Li3NbSe2Te2 [No. 35]; SevenNet-0 (machine-learned potential); bulk modulus B_0 10 GPa
Cu2InGaSe2S2 [Fmm2], -1.5% uniaxial strain along [010]; SevenNet-0 (machine-learned potential); softest optical mode frequency at q = 0 (negative if unstable) 56.43 1/cm
Nb3AlCN [No. 164]; PBEsol; elastic stiffness coefficient c33 353.0 GPa; elastic stiffness coefficient c44 152.3 GPa; isotropic Poisson ratio (VRH) 0.263; polycrystalline longitudinal sound velocity 7.349 km s⁻¹; polycrystalline shear wave velocity 4.168 km s⁻¹; elastic Debye temperature θ_D 586.0 K
MgLi2SnSSe3 [No. 8]; HSE06; calculated minimum direct band gap 2.586 eV
Bi4Se3STe2 [Pm]; HSE06+D3(BJ); cell volume per atom 28.5 A^3/atom
Mg2BN2Br [No. 15], at 4 GPa; LAK; cell volume per atom 14.8 A^3/atom
Mg6Ir2Cu [No. 164]; HSE06; calculated bandgap 0.00 eV
Nb3Cu [No. 223]; HSE06 (remark: doubtful: it includes the strain energy of another functional's geometry); formation energy per atom 0.11 eV atom⁻¹
MgHfAu2Si2 [No. 187]; PBEsol; bulk modulus B_0 128 GPa
Na2YBiSe4 [P2/m]; PBEsol; cell volume per atom 25.7 A^3/atom
Mg4TeS3 [Cm]; PBEsol; G_H 15.05 GPa; VRH-averaged elastic modulus E 40.99 GPa; largest normal-mode wavenumber at the simulation cell's Brillouin-zone center 341.3 1/cm; ΔH_mix relative to MgTe (P63mc) and MgS (P63mc) 43.35 meV per atom; isotropic Poisson ratio (VRH) 0.362; polycrystalline longitudinal sound velocity 5.101 km s⁻¹
Ca2H2O2ClBr [No. 156]; r²SCAN; softest optical mode frequency at q = 0 (negative if unstable) 61.52 1/cm
NbCu2Al [No. 194]; PBEsol; elastic stiffness coefficient c33 302.2 GPa; elastic stiffness coefficient c44 79.81 GPa; isotropic Poisson ratio (VRH) 0.296; polycrystalline longitudinal sound velocity 6.072 km s⁻¹; polycrystalline shear wave velocity 3.266 km s⁻¹; elastic Debye temperature θ_D 450.3 K
BeAu2GeO4 [No. 82]; PBEsol; formation energy per atom -1.01 eV atom⁻¹
LuCd2 [P6/mmm]; PBEsol; cell volume per atom 22.3 A^3/atom
VGaO3 [R-3], on the lattice of VAlO3; r²SCAN (remark: without LO-TO splitting); highest Γ-point phonon frequency 766 1/cm
HfTiSn2C4 [P3m1], -2% biaxial strain in the (11-20) plane; r²SCAN; cell volume per atom 15.0 A^3/atom
Ta2TiCo9 [No. 164]; r²SCAN; cell volume per atom 11.5 A^3/atom
ScCo2Sn [Fm-3m], at 15 GPa; HSE06 (remark: doubtful); cell volume per atom 14.1 A^3/atom; vs observed: ScCo2Sn (Fm-3m) at ambient pressure: volume = 14.81 Å³/atom (diffraction)
B2 VRu [No. 221]; PBEsol; bulk modulus B_0 277 GPa
Zr3GeO8 [C2/m]; DD-r²SCANH; calculated bandgap 4.69 eV
Ga2AlN3 [No. 119]; PBEsol (remark: without LO-TO splitting); highest Γ-point phonon frequency 735 1/cm
HfTaCSb [P-6m2]; PET-OMat-S (machine-learned potential); cell volume per atom 16.7 A^3/atom
Cr2CSn [P63/mmc]; rVV10; magnetic moment 0.46 μB per atom